Task: estimate the PBE result for BaSrTi2O6 (space group Amm2).
Answer: mean atomic volume 12.9 Å3/atom

Q: What does CHGNet 0.3.0 (machine-learned potential) give for W3MoGe3Si5 (space group No. 8) (uniaxially strained by +0.8% along [001])?
A: The mean atomic volume is 14.5 Å3/atom.

Task: estimate the PET-MAD-S 1.6 (machine-learned potential) result for fluorite-type CoSi2 (space group Fm-3m) (-2.25% biaxial strain in the (110) plane, other dimensions held) (remark: without LO-TO splitting).
Answer: ω_max(Γ) 359 1/cm

Q: What does PBEsol give for ordered PdGe0.5Si0.5 (space group No. 4) (+1.6% biaxial strain parallel to (001))?
A: The mean atomic volume is 14.9 Å3/atom.

Task: estimate the PBE result for AlB2-type YB2 (space group P6/mmm) (remark: without LO-TO splitting).
Answer: ω_max(Γ) 636 1/cm

Q: What does PBEsol give for Zr4Pt3NiGe4 (space group No. 160)?
A: The mh* (harmonic average over directions) is 0.507 m0.

Task: estimate the RPBE result for GaAl2Sb3 (space group No. 9) (remark: doubtful: it includes the strain energy of another functional's geometry).
Answer: E_f -0.18 eV per atom

Task: estimate the PBE result for W2SO9 (space group No. 123).
Answer: density ρ 5.759 g/cm^3, mean NN distance 1.829 angstrom, unit-cell parameter a 3.786 angstrom, unit-cell edge length c 10.94 angstrom and average S-site bond length (6 nearest neighbors) 1.806 angstrom

Q: What does optB88-vdW give for wurtzite cadmium(II) selenide (space group No. 186) (uniaxially strained by +3% along [0001])?
A: The mean atomic volume is 30.0 Å3/atom.
When unstrained CdSe (P63mc) is measured, the volume is 28.05 Å³/atom (diffraction).

Task: estimate the MS2 result for cubic cadmium zirconate.
Answer: calculated bandgap energy 0.00 eV

Task: estimate the PBE+D3(BJ) result for ordered In0.5Ga0.5S (space group No. 160) (-2% biaxial strain parallel to (0001)).
Answer: strain perpendicular to the (0001) plane 1.163 %

Task: estimate the mBJ result for wurtzite AlN (space group P63mc).
Answer: mh* (harmonic average over directions) 0.768 m0

Q: What does PBE give for NiCo2Si (space group No. 225)?
A: The net spin moment is 0.52 μB/atom.

Task: estimate the PBE result for K2TaNbO6 (space group R-3m).
Answer: effective mass of electrons 0.39 m0

Task: estimate the MACE-MPA-0 (machine-learned potential) result for ZrTiO4 (space group C2/m) (remark: without LO-TO splitting).
Answer: ω_max(Γ) 771 1/cm
Experiment gives ZrTiO4 (alloy, Pbcn) a highest zone-centre phonon of 799 cm⁻¹ (Raman spectroscopy).

Q: What does SevenNet-0 (machine-learned potential) give for Rb2Sn2O3 (space group No. 166) (-0.5% biaxial strain parallel to (0001))?
A: The mean atomic volume is 24.7 Å3/atom.
Experimentally, unstrained Rb2Sn2O3 (R-3m) has a volume of 23.07 Å³/atom (diffraction).

Q: What does TPSS give for B3 aluminium antimonide?
A: The mean atomic volume is 29.9 Å3/atom.
Experiment gives AlSb (F-43m) a volume of 28.86 Å³/atom (diffraction).

Q: What does SevenNet-l3i5 (machine-learned potential) give for lutetium scandium oxide (space group No. 156) (remark: doubtful: the cell is unstable against strain in DFT)?
A: The elastic stiffness coefficient c11 is 266.8 GPa, the elastic stiffness coefficient c12 is 157.4 GPa, the elastic stiffness coefficient c13 is 109.4 GPa, the elastic stiffness coefficient c33 is 178.8 GPa and the elastic stiffness coefficient c44 is 81.61 GPa.

Q: What does PBEsol give for Zn3Pt3Si2 (space group No. 47)?
A: The unit-cell parameter a is 3.917 angstrom, the b-axis length is 3.989 angstrom, the unit-cell edge length c is 7.147 angstrom, the density ρ is 12.46 g/cm^3, the mean NN distance is 2.632 angstrom and the minimum first-shell coordination distance d_min of Si is 2.613 angstrom.

Task: estimate the SCAN result for face-centered cubic platinum.
Answer: density of states within about 0.2 eV of the Fermi energy 1.627 states/eV per atom, average Fermi velocity 4.747 10⁵ m/s, G_VRH 38.75 GPa, E_VRH 111.4 GPa, elastic stiffness coefficient c11 350.9 GPa and elastic stiffness coefficient c12 269.7 GPa
Experiment gives it a shear modulus of 61.2 GPa (fcc), a Young's modulus of 173 GPa (fcc, 293 K), a C11 of 347 GPa (cubic, single crystal, 298 K) and a C12 of 251 GPa (fcc).

Task: estimate the MACE-MPA-0 (machine-learned potential) result for Mo6CoPt (space group No. 200).
Answer: lowest zone-center optical phonon frequency (negative if imaginary) 61.05 1/cm

Task: estimate the r2SCAN result for a nanosheet of tin(II) oxide (both in-plane lattice constants changed by -1.2%).
Answer: calculated smallest valence-to-conduction band gap at the same k-point 3.648 eV

Task: estimate the RPBE result for PbH4 (space group Cmcm) (on the lattice of SnH4).
Answer: density of states within about 0.2 eV of the Fermi energy 0.152 states/eV per atom

Q: What does LDA give for bcc metallic lithium?
A: The density of states within about 0.2 eV of the Fermi energy is 0.485 states/eV per atom and the average Fermi velocity is 8.150 10⁵ m/s.